Simulation summary

C16H6S6 [C2/c], at 1.5 GPa by r²SCAN+D4 -> V/N 11.6 A^3/atom [measured: C16H6S6 (C2/c) at ambient pressure: volume = 12.73 Å³/atom (160 K, diffraction)]
half-Heusler YNiBi [F-43m], -1% biaxial strain in the (001) plane by PET-OMat-S+D3(BJ) (machine-learned potential) -> V/N 21.5 A^3/atom
cubic Ba2CdSeO6 [Fm-3m] by HSEsol -> V/N 13.2 A^3/atom
cubic RhLi7 [Fm-3m] by optB88-vdW -> V/N 15.4 A^3/atom
orthorhombic In2GaAs3 [Immm] by r2SCAN meta-GGA -> V/N 21.7 A^3/atom
fcc Ar by vdW-DF3-opt2 -> V/N 35.6 A^3/atom
tetragonal RhCo3Ag3Pt [P-4m2] by r2SCAN meta-GGA -> V/N 14.5 A^3/atom
tetragonal Pd7PbP2 [I4/mmm], +2.4% biaxial strain in the (001) plane by PET-OMat-S (machine-learned potential) -> V/N 16.6 A^3/atom
tetragonal Y2Ni4AlSi3 [P-4m2], +0.8% biaxial strain in the (001) plane by DFT (PBEsol) -> V/N 14.9 A^3/atom
orthorhombic Ni2Fe3Co2 [Imm2] by r2SCAN meta-GGA (remark: doubtful: it relaxed to a cell whose proportions differ from the given one's by over 8%) -> V/N 11.3 A^3/atom
hexagonal MgZn5 [P-62m] by DFT (PBEsol) -> V/N 15.2 A^3/atom
trigonal W5MoN6 [P3m1] by r2SCAN meta-GGA -> V/N 11.7 A^3/atom
InAl3P3As [P3m1] by r²SCAN+D3(BJ) -> V/N 22.1 A^3/atom
tetragonal Pb3ZrTi2O9 [P4/mmm], at 6 GPa by r2SCAN meta-GGA -> V/N 12.6 A^3/atom
cubic PtPdSi2 [Fm-3m] by PET-OMat-S (machine-learned potential) -> V/N 14.4 A^3/atom
orthorhombic Pt10PbSi [Pmmm] by PET-MAD-S 1.6 (machine-learned potential) -> V/N 15.8 A^3/atom